LDA predicts that aluminum (Fm$\bar{3}$m) has an atomic volume of 15.6 Å³/atom. As measured, it has a volume of 16.41 Å³/atom (diffraction).

SevenNet-l3i5 (machine-learned potential) predicts that Al$_2$RuFeO$_6$ (C2/m) has an atomic volume of 12.5 Å³/atom.

GGA-PBE gives CdMnSSe (P3m1) (ferromagnetic (0001) planes stacked antiferromagnetically) an atomic volume of 25.9 Å³/atom.

SevenNet-0 (machine-learned potential) predicts that wurtzite gallium nitride (+1.2% isotropic strain within the (0001) plane) has an atomic volume of 11.9 Å³/atom. In experiments on unstrained GaN (P63mc), the volume is 11.52 Å³/atom (diffraction).

GGA-PBE predicts that aluminum tantalate (Cmc2$_1$) ([001] axis strained uniaxially by +3%) has an atomic volume of 12.4 Å³/atom. Experimentally, unstrained AlTaO4 (C2/m) has a volume of 11.73 Å³/atom (diffraction).

PET-MAD-S 1.6 (machine-learned potential) gives Ba$_2$PtAuAs$_2$ (P$\bar{6}$m2) (-1.5% isotropic strain within the (11$\bar{2}$0) plane) an atomic volume of 26.2 Å³/atom.

GGA-PBE predicts that CoPtSi2 (P21) (+2.25% biaxial strain in the (010) plane) has an atomic volume of 13.0 Å³/atom.

GGA-PBE predicts that MnFePtNi$_5$ (Amm2) has an atomic volume of 12.0 Å³/atom.

GGA-PBEsol gives α-zirconium (P6$_3$/mmc) (-1.2% isotropic strain within the (0001) plane) an atomic volume of 22.2 Å³/atom. When unstrained Zr (P63/mmc) is measured, the volume is 23.28 Å³/atom (diffraction).

GGA-PBE predicts that Cd2MgS2Se (Imm2) has an atomic volume of 26.3 Å³/atom.

GGA-PBEsol gives GeSn2C3 (C2/m) an atomic volume of 14.8 Å³/atom.

PET-MAD-S 1.6 (machine-learned potential) predicts that PdAu$_3$Sn$_2$ (C2/m) has an atomic volume of 20.4 Å³/atom.